DFT results

## ordered MgGa1.5Al0.5O4 (space group #160), under biaxial strain of -0.75% in the (0001) plane
PET-OMAD-S (machine-learned potential) results
volume: 10 Å³/atom

## Heusler Co2MnSn
rMS-RPBEl results
volume: 13 Å³/atom
experiment: volume 13.57 Å³/atom (diffraction)

## MgPb4Se5 (space group #160)
r²SCAN results
volume: 36 Å³/atom

## ordered Hf0.5Zr0.5Ag5 (space group #139)
PET-OMAD-S (machine-learned potential) results
volume: 17 Å³/atom

## ReAlPb (space group #107)
GGA-PBEsol results
volume: 17 Å³/atom

## Pt3Sn (space group #194)
GGA-PBEsol results
volume: 16 Å³/atom
experiment: Pt3Sn (Pm-3m): volume 16.00 Å³/atom (diffraction)

## Cu3Sn (space group #221)
PET-OMat-S (machine-learned potential) results
volume: 15 Å³/atom
experiment: Cu3Sn (Cmcm): volume 14.27 Å³/atom (293 K, diffraction)

## TiGaB (space group #187), under biaxial strain of -1% in the (0001) plane
r²SCAN results
volume: 12 Å³/atom

## pyrite-type plumbic oxide (space group #205)
r²SCAN+rVV10+SOC results
volume: 13 Å³/atom
experiment: PbO2 (P42/mnm): volume 13.88 Å³/atom (diffraction)

## ordered Cd0.75Hg0.25S0.75Te0.25 (space group #7)
PET-OMat-S (machine-learned potential) results
volume: 29 Å³/atom

## HfZrCoNi (space group #38), under biaxial strain of +1% in the (001) plane
PET-OMat-S (machine-learned potential) results
volume: 16 Å³/atom

## Rb5TlC2O6F2 (space group #6)
vdW-DF2 results
volume: 20 Å³/atom

## ScKF4 (space group P4/mmm)
rev-vdW-DF2 results
volume: 14 Å³/atom
experiment: ScKF4 (C2/m): volume 16.71 Å³/atom (293 K, diffraction)

## HfSn3SSe7 (space group #156), under biaxial strain of +1.2% in the (0001) plane
HSE06+D3(BJ) results
volume: 24 Å³/atom

## AgGaSeTe (space group I212121)
vdW-DF3-opt2 results
volume: 28 Å³/atom

## LaEr2In3 (space group #123)
GGA-PBEsol results
volume: 27 Å³/atom